First-principles data

Within HSEsol, a P dopant on a C site (next to 1 Si and 3 Ti) in TiSiC2 (space group R3m, no. 160) (on 1 of 14 sublattice sites) is found to have a theoretical largest gap near EF of 1.455 eV and a theoretical energy gap between occupied and unoccupied states of 0.000 eV.

As measured, undoped Sb2SeTe2 (alloy, R-3m) has a band gap of 0.24 eV (300 K, infrared transmission). A neutral Te antisite on the Se site (6-fold site) in Sb2SeTe2 (space group P1, no. 1) (cell size N_atoms = 30) was studied in r2SCAN+D3(BJ), where its theoretical largest gap near EF equals 0.283 eV and its theoretical energy gap between occupied and unoccupied states equals 0.283 eV.

A N dopant on an O site in alpha-B6O (12.5% N-doped) was studied in DFT (PBEsol), where its theoretical largest gap near EF equals 1.079 eV and its theoretical energy gap between occupied and unoccupied states equals 0.000 eV.

In the lab, undoped RbF (Fm-3m) shows an optical gap of 9.5 eV (lowest absorption peak). Within DFT (PBE), a K dopant on a Rb site in rock-salt RbF (space group Fm-3m, no. 225) (on 1 of 16 sublattice sites) is found to have a theoretical largest gap near EF of 5.519 eV and a theoretical energy gap between occupied and unoccupied states of 5.519 eV.

ZrSiC2 (space group P3m1) was studied in DFT (r2SCAN), where its theoretical largest gap near EF equals 1.407 eV and its theoretical energy gap between occupied and unoccupied states equals 1.407 eV.

A Sn dopant on a Ge site in GeC7 (space group P-43m, no. 215) (on 1 of 8 sublattice sites) was studied in DFT (r2SCAN), where its theoretical largest gap near EF equals 2.458 eV and its theoretical energy gap between occupied and unoccupied states equals 2.458 eV.

A neutral vacant H site (next to 1 Al and 1 Ga) in ordered Al0.5Ga0.5H3 (space group Imma, no. 74) (cell size N_atoms = 32) was studied in DFT (PBE), where its theoretical largest gap near EF equals 0.943 eV and its theoretical energy gap between occupied and unoccupied states equals 0.000 eV.

As substituting for Se (site 5 of 5) in a sheet of Ga6Se5S (1 in 15) was studied in PBE+D3(BJ), where its theoretical largest gap near EF equals 1.358 eV and its theoretical energy gap between occupied and unoccupied states equals 0.115 eV.

Within DFT (PBEsol), a neutral Al-on-Ga antisite in Ag2AlGaS4 (space group I-4) (32-atom cell) is found to have a theoretical largest gap near EF of 1.398 eV and a theoretical energy gap between occupied and unoccupied states of 1.398 eV.

In experiments on undoped Zr3N4 (cubic (c-Zr3N4), I-43d), the band gap is 1.6 eV. A neutral vacant N site in Zr3N4 (space group I4_1/amd, no. 141) (cell size N_atoms = 28) was studied in DFT (PBEsol), where its theoretical largest gap near EF equals 0.568 eV and its theoretical energy gap between occupied and unoccupied states equals 0.000 eV.

La2O2Se (space group P-3m1, no. 164) was studied in optB88-vdW, where its theoretical largest gap near EF equals 2.402 eV and its theoretical energy gap between occupied and unoccupied states equals 2.402 eV.

Within MS2, an Al dopant on a Hg site in a sheet of HgSO4 (on 1 of 4 sublattice sites) is found to have a theoretical largest gap near EF of 2.510 eV and a theoretical energy gap between occupied and unoccupied states of 0.613 eV.

When LiTaO3 (R3c) is measured, the band gap is 4.5 eV (UV absorption edge). Within optB88-vdW, LiNbO3-type LiTaO3 is found to have a theoretical largest gap near EF of 3.801 eV and a theoretical energy gap between occupied and unoccupied states of 3.801 eV.

Within PW91, OICl (space group R-3, no. 148) is found to have a theoretical largest gap near EF of 1.077 eV and a theoretical energy gap between occupied and unoccupied states of 1.077 eV.

A Si dopant on a Ga site (site 1 of 5) in InGa5N6 (space group P3m1, no. 156) (6.67% Si-doped) was studied in optB88-vdW, where its theoretical largest gap near EF equals 0.266 eV and its theoretical energy gap between occupied and unoccupied states equals 0.000 eV.

A neutral Mg antisite on the Ti site in Mg2TiGeO6 (space group R3, no. 146) (cell size N_atoms = 40) was studied in DFT (r2SCAN), where its theoretical largest gap near EF equals 3.590 eV and its theoretical energy gap between occupied and unoccupied states equals 0.000 eV.

As substituting for Se in SiSeS (space group Pban) (1 in 16) was studied in PBE+D3(BJ), where its theoretical largest gap near EF equals 0.941 eV and its theoretical energy gap between occupied and unoccupied states equals 0.519 eV.

Within DFT (LDA), a neutral O interstitial in CsLiSO4 (space group P63) (28-atom cell) is found to have a theoretical largest gap near EF of 3.511 eV and a theoretical energy gap between occupied and unoccupied states of 3.511 eV.

A neutral vacant W site (site 1 of 4) in ordered WS1.25Se0.75 (space group Cm, no. 8) (cell size N_atoms = 24) was studied in GFN1-xTB (tight binding) (remark: doubtful: it relaxed to a cell whose proportions differ from the given one's by over 8%), where its theoretical largest gap near EF equals 0.207 eV and its theoretical energy gap between occupied and unoccupied states equals 0.000 eV.

Within PBE0@PBE, Hg2ZnTe3 (space group C2, no. 5) is found to have a theoretical largest gap near EF of 1.802 eV and a theoretical energy gap between occupied and unoccupied states of 1.802 eV.

Within HSE06+D3(BJ)-ATM, a Sb dopant on a Se site (site 3 of 3) in ordered SnSe1.75S0.25 (space group P3m1, no. 156) (on 1 of 21 sublattice sites) (remark: doubtful) is found to have a theoretical largest gap near EF of 0.482 eV.

As measured, unstrained Se (grey (trigonal), P3121) has a band gap of 1.8 eV. trigonal Se (space group P3121) (under +3% of biaxial strain in the (0001) plane) was studied in rev-vdW-DF2, where its theoretical largest gap near EF equals 0.825 eV and its theoretical energy gap between occupied and unoccupied states equals 0.825 eV.

A Bi dopant on a Si site in HgZnSiSe4 (space group I-4, no. 82) (on 1 of 5 sublattice sites) was studied in DFT (PBE), where its theoretical largest gap near EF equals 0.995 eV and its theoretical energy gap between occupied and unoccupied states equals 0.066 eV.

Within DFT (PBEsol), a neutral vacant N site (site 3 of 6) in ordered Ga0.5Al0.5N (space group Cm, no. 8) (cell size N_atoms = 24) is found to have a theoretical largest gap near EF of 2.106 eV and a theoretical energy gap between occupied and unoccupied states of 0.000 eV.